Q: What does DFT-HSE06 give for L12-ordered Fe3Pt (+3% biaxial strain in (111), no Poisson relaxation)?
A: The calculated Eg is 0.00 eV.

Q: What does SOGGA11-X give for ordered Hg0.5Zn0.5Te (#115)?
A: The calculated Eg is 2.50 eV.

Q: What does DFT-HSE06 give for VAu5 (#10)?
A: The calculated Eg is 0.00 eV.

Task: estimate the DFT-HSE06 result for TaRu5Si4 (#123) (+1.5% (110) biaxial strain).
Answer: calculated Eg 0.00 eV

Q: What does DFT-HSE06 give for BaMgSi (#62)?
A: The calculated Eg is 0.37 eV.

Task: estimate the DFT-HSE06 result for TiIrSi2 (Pmn21).
Answer: calculated Eg 0.00 eV

Q: What does HISS+SOC give for BaGa2Si2 (#164)?
A: The calculated Eg is 0.00 eV.

Task: estimate the MS-B86bl result for La2Ni2Al (#71).
Answer: calculated Eg 0.00 eV

Task: estimate the DFT-HSE06 result for chalcopyrite CuInS2 (-3% biaxial strain in (100), no Poisson relaxation).
Answer: calculated Eg 1.41 eV
In the lab, unstrained CuInS2 (I-42d) shows a band gap of 1.5 eV (optical absorption and thermoreflectance).

Q: What does DFT-HSE06 give for TiRh2Zn (#225)?
A: The calculated Eg is 0.00 eV.

Q: What does HLE17 give for NbWS2Te2 (P-6m2)?
A: The calculated Eg is 0.00 eV.

Q: What does TASK give for ZrTe2S6 (#12) (-3% (001) biaxial strain)?
A: The calculated Eg is 1.26 eV.

Task: estimate the r²SCAN+rVV10 result for FrFeF6 (#166).
Answer: calculated Eg 2.32 eV

Task: estimate the TASK result for SrAg2S2 (#164).
Answer: calculated Eg 2.05 eV

Q: What does DFT-PBEsol give for L12 TaRh3 (Pm-3m) (-2.4% uniaxial strain along [001])?
A: The calculated Eg is 0.00 eV.

Q: What does rSCAN give for Li3HfZr2Se6 (#162)?
A: The calculated Eg is 0.00 eV.